Q: What does rev-vdW-DF2 give for CdHg5O6 (space group P-1, triclinic)?
A: The volume is 16.0 Å³ per atom.

Q: What does DFT (r2SCAN) give for SnTi3 (space group Pmmn, orthorhombic)?
A: The volume is 17.9 Å³ per atom.

Q: What does DFT-PBEsol give for Hf2O8SnZr (space group P-42m, tetragonal)?
A: The volume is 11.0 Å³ per atom.

Task: estimate the DFT (r2SCAN) result for ordered Rb2MgI0.5Cl0.5Br3 (space group C2/m, monoclinic).
Answer: volume 35.1 Å³ per atom

Experimentally, CsAgO (I4/mmm) has a volume of 26.96 Å³/atom (diffraction).
Q: What does vdW-DF3-opt1 give for CsAgO (space group I4/mmm)?
A: The volume is 26.0 Å³ per atom.

Task: estimate the r2SCAN+D3(BJ)-ATM result for BiSbSc2Se6 (space group Cm, monoclinic).
Answer: volume 26.1 Å³ per atom

Task: estimate the DFT (LDA) result for ordered Rb0.5Na0.5PbSb0.5As0.5 (space group Cm, monoclinic).
Answer: volume 31.4 Å³ per atom

Task: estimate the DFT-PBEsol result for As2GaIn4N3 (space group C2/m, monoclinic).
Answer: volume 16.4 Å³ per atom

Task: estimate the DFT (r2SCAN) result for Pb5SSe4 (space group Immm).
Answer: volume 28.9 Å³ per atom

Task: estimate the hybrid DFT (HSE06) result for CaPtH4 (space group Immm).
Answer: volume 10.9 Å³ per atom

Q: What does MACE-MPA-0 (machine-learned potential) give for Zr8Sn (space group I4/mmm)?
A: The volume is 22.7 Å³ per atom.

Task: estimate the DFT-PBEsol result for VPt2Si3 (space group P-4m2).
Answer: volume 16.0 Å³ per atom